ZrTaSnS6 in Cm, -1% biaxial strain in the (001) plane
functional: r2SCAN+D3(BJ)
d_max from Sn to its first coordination shell: 2.643 angstrom
relative change in the (001) interplanar spacing: 0.690 %

cubic AuPbPdZr in #216
functional: PBEsol
remark: doubtful: the cell is unstable against strain in DFT
elastic stiffness constant C11: 120.6 GPa
elastic stiffness constant C12: 136.7 GPa
elastic stiffness constant C44: 45.22 GPa

Sc2FeZn4Ge2 in I4/mmm, on the lattice of Sc2FeAl4Ge2
functional: vdW-DF2
near-Fermi-level density of states (DOS, window half-width ≈ 0.2 eV): 0.464 states/eV per atom
spin polarisation near the Fermi level: -21.81 %
highest spin moment of any atom: 2.274 Bohr magnetons

tetragonal Ga2InPt8Ti2Zn3 in #139
functional: mBEEF
near-Fermi-level density of states (DOS, window half-width ≈ 0.4 eV): 0.323 states/eV per atom

orthorhombic Ga3N8Sc5 in #35
functional: RPA@r2SCAN
formation enthalpy: -1.33 eV atom⁻¹

monoclinic Cu5S7Sn2 in #5
functional: CHGNet 0.3.0 (machine-learned potential)
V/N: 19.9 Å³/atom
measured: volume 19.59 Å³/atom (293 K, diffraction)

orthorhombic Fe5MnPd4 in #65
functional: MACE-MPA-0 (machine-learned potential)
remark: without LO-TO splitting
ω_max(Γ): 223 1/cm

orthorhombic O8V3W in #65, biaxially strained by +1% in the (001) plane
functional: r2SCAN
V/N: 10.5 Å³/atom

CoSi2 in Pnnm
functional: N12
remark: doubtful: it relaxed to a cell whose proportions differ from the given one's by over 8%
V/N: 12.4 Å³/atom
measured: CoSi2 (Fm-3m): volume 12.87 Å³/atom (diffraction)

monoclinic Bi2FInO4 in #12
functional: r2SCAN
V/N: 14.1 Å³/atom

monoclinic C6H14O5 in #5, external pressure of 6 GPa
functional: PET-OMat-S+D3(BJ) (machine-learned potential)
V/N: 6.3 Å³/atom
measured: C6H14O5 (C2) at ambient pressure: volume 7.92 Å³/atom (296 K, diffraction)

CrV2WN4 in P-6m2, -3% uniaxial strain along [0001]
functional: optB88-vdW
calculated band gap Eg: 0.00 eV

hexagonal CGaTaZr in #187
functional: PBEsol
V/N: 15.2 Å³/atom

rhombohedral GaInN2 in #166
functional: evGW0@r2SCAN
calculated minimum vertical band gap: 1.499 eV
measured: In0.5Ga0.5N (alloy, wurtzite, P63mc): band gap 1.75 eV (film, 295 K, optical absorption)

rhombohedral LaOSi in #166
functional: evGW0@PBEsol
onset of the high-absorption region (α ≥ 10/μm): 1.936 eV
power reflection coefficient at 589 nm: 31.87 %
n at 589 nm: 3.503
extinction coefficient k at 589 nm: 0.538
n at 193 nm: 1.870
extinction coefficient k at 193 nm: 1.579

IrNi6 in R-3m
functional: r2SCAN
formation enthalpy: 0.06 eV atom⁻¹

tetragonal Cd4PbSe5 in #82
functional: PBEsol
formation enthalpy: -0.49 eV atom⁻¹

rhombohedral GaPdPt2Sc4 in #166, uniaxially strained by +1.5% along [0001]
functional: r2SCAN
unit cell dimension a: 4.648 angstrom
length of lattice vector c: 23.23 angstrom
theoretical density: 8.555 g/cc
average nearest-neighbor distance ⟨dNN⟩: 2.831 angstrom
shortest Sc–X distance (X in the first shell): 2.813 angstrom
d_max from Sc to its first coordination shell: 3.299 angstrom

calcium ferrite-type Al2CaO4 in #62, external pressure of 12 GPa
functional: EV93
harmonic average of the effective mass of holes over crystal directions: 1.425 m₀

8H-SZn, biaxially strained by -1.2% in the (11-20) plane
functional: r2SCAN
calculated minimum vertical band gap: 2.775 eV
measured: unstrained SZn (8H, P63mc): band gap 3.83 eV

Ta3Ag in Pm-3n
functional: MS-B86bl
V/N: 17.5 Å³/atom

hexagonal Fe5Si in #189
functional: r2SCAN
remark: doubtful: it includes the strain energy of another functional's geometry
formation enthalpy: 0.16 eV atom⁻¹

orthorhombic AuInNi in #74
functional: PBEsol
formation enthalpy: -0.14 eV atom⁻¹

orthorhombic NSnTi3 in #63
functional: PBEsol
unit cell dimension a: 3.097 angstrom
unit-cell edge length b: 11.27 angstrom
length of lattice vector c: 8.373 angstrom
theoretical density: 6.278 g/cc
average nearest-neighbor distance ⟨dNN⟩: 2.211 angstrom